Computed values

Formula	Space group	Case	Method	Remark	Highest optical phonon frequency at Γ [cm-1]	measured
diamond cubic tin	-	uniaxially strained by +1.6% along [001], zero transverse strain	PBEsol	without LO-TO splitting	180	Sn (alpha-Sn, diamond structure, Fd-3m): highest zone-centre phonon 197 cm⁻¹ (film, Raman spectroscopy)
LaB6	Pm-3m	at 8 GPa	r²SCAN	without LO-TO splitting	1342	LaB6 (Pm-3m) at ambient pressure: highest zone-centre phonon 1258 cm⁻¹ (A1g, highest Raman-active mode, Raman scattering)
TaNb5C6	Pmm2	-	PET-OMAD-S (machine-learned potential)	without LO-TO splitting	608	-
MgO8Sn7	#160	-	SevenNet-l3i5+D3(BJ) (machine-learned potential)	without LO-TO splitting	566	-
rock-salt barium selenide	-	+2.4% biaxial (001) strain at constant perpendicular cell length	rev-vdW-DF2	without LO-TO splitting	112	unstrained BaSe (Fm-3m): highest zone-centre phonon 100 cm⁻¹ (infrared reflection TO mode)
CaO2Zn	#115	-	PBEsol	without LO-TO splitting	477	-
AlBiMn2	#31	-	PET-OMat-S (machine-learned potential)	without LO-TO splitting	303	-
Ag2CdLi	#225	cell parameters taken from ScAg2Cd	PET-OMAD-S (machine-learned potential)	without LO-TO splitting	272	-